DFT results

Formula & Space group & Case & measured & Functional & Remark & Result \\
\hline
TaVO$_{4}$ & Cmc2$_{1}$, #36 & under 10 GPa pressure & - & PBEsol & - & cell volume per atom 11.1 Å³ per atom \\
SnHg$_{2}$S$_{2}$Te & Imm2, #44 & - & - & AM05 & - & formation energy from the elements -0.25 eV per atom \\
Al2Cd & I4/mmm & - & - & rev-vdW-DF2 & - & formation energy from the elements 0.11 eV per atom \\
ordered CuTe$_{0.5}$Se$_{0.5}$ & P$\bar{6}$m2, #187 & biaxial ε$_{∥}$ = -2%, (0001) plane & - & RPBE+D3 & - & density of states N(E) averaged over approximately E$_{F}$ ± 0.2 eV 0.603 states/eV per atom; strain energy 2.555 meV/atom; ⟨σ$_{∥}$⟩ (tension positive) -0.839 GPa \\
Pb$_{3}$SnO$_{4}$ & I4mm, #107 & - & - & HSE06 & - & calculated energy gap 1.38 eV \\
cubic NiLaO$_{3}$ & - & under 3 GPa pressure & - & PBE & doubtful & density of states N(E) averaged over approximately E$_{F}$ ± 0.2 eV 0.295 states/eV per atom \\
Nb$_{2}$S$_{5}$ & Cmmm, #65 & - & - & SCAN & - & density of states N(E) averaged over approximately E$_{F}$ ± 0.2 eV 0.535 states/eV per atom \\
BaPbOS & R3m & - & - & PBE & doubtful & hole effective mass (harmonic mean over directions) 0.924 m₀ \\
cubic SrF$_{2}$ & Fm$\bar{3}$m, #225 & - & volume 15.54 Å³/atom (diffraction) & PBEsol & - & cell volume per atom 16.0 Å³ per atom \\
Ni$_{3}$Pd$_{3}$FeMn & Pmmm, #47 & - & - & WC & - & total magnetic moment per atom 1.21 μ_B/atom \\
InGaZnO4 & R3m & - & InGaZnO4 (R-3m): band gap 3.5 eV (single crystal) & HSE06 & - & calculated energy gap 2.79 eV \\
ordered AlIn$_{0.5}$Ga$_{0.5}$O$_{3}$ & P$\bar{6}$m2, #187 & - & - & SevenNet-0 (machine-learned potential) & - & c$_{11}$ 234.3 GPa; c$_{12}$ 251.7 GPa; c$_{13}$ 91.75 GPa; c$_{33}$ 259.7 GPa; c$_{44}$ 67.52 GPa \\
TaNbP2 & Pc & +2% biaxial strain in the (001) plane, other dimensions held & - & PET-OMat-S+D3(BJ) (machine-learned potential) & - & strain energy 19.60 meV/atom; ⟨σ$_{∥}$⟩ (tension positive) 9.633 GPa \\
Si & - & - & smallest direct gap 3.4 eV (300 K) & HSE06 & - & calculated direct band gap 3.350 eV \\
MoO$_{3}$-II & P2$_{1}$/m, #11 & - & MoO3 (Pnma): volume 12.68 Å³/atom (diffraction) & rVV10 & - & cell volume per atom 12.9 Å³ per atom \\
ordered Sn$_{0.25}$Ge$_{0.75}$Se$_{0.25}$Te$_{0.75}$ & Cm, #8 & - & - & SevenNet-0 (machine-learned potential) & without LO-TO splitting & highest optical phonon frequency at Γ 171 cm^-1 \\
tetragonal RuSrO$_{3}$ & I4/mcm, #140 & under biaxial strain of -3% in the (001) plane, other dimensions fixed & - & PBEsol & doubtful & strain energy 30.59 meV/atom; ⟨σ$_{∥}$⟩ (tension positive) -14.10 GPa \\
HfWTi2Si4 & Pm & - & - & PBEsol & - & cell volume per atom 14.9 Å³ per atom \\
MoTeSe & - & free-standing 2D crystal & - & PBE & - & calculated energy gap 0.00 eV \\
PbMgO$_{2}$ & - & free-standing 2D crystal, biaxial in-plane strain ε = +3% & - & PBE0@PBE & doubtful & valence band maximum below the vacuum level 5.84 eV \\
ScAlTe2H2 & Pmm2 & at 8 GPa & - & PBEsol & - & cell volume per atom 14.8 Å³ per atom \\
CsCl-type AuLu & - & biaxial ε$_{∥}$ = +1%, (001) plane & - & WC & - & density of states N(E) averaged over approximately E$_{F}$ ± 0.2 eV 0.480 states/eV per atom; ⟨v$_{F}$⟩ 7.182 10⁵ m/s; ⟨σ$_{∥}$⟩ (tension positive) 0.458 GPa \\
Pt$_{7}$NiSi$_{8}$ & Pm, #6 & - & - & PBEsol & - & density of states N(E) averaged over approximately E$_{F}$ ± 0.4 eV 0.266 states/eV per atom \\
Ga4AlN5 & I-4m2 & - & Al0.2Ga0.8N (alloy, P63mc): band gap 3.81 eV (film, photoluminescence peak) & HSEsol & - & calculated energy gap 3.13 eV \\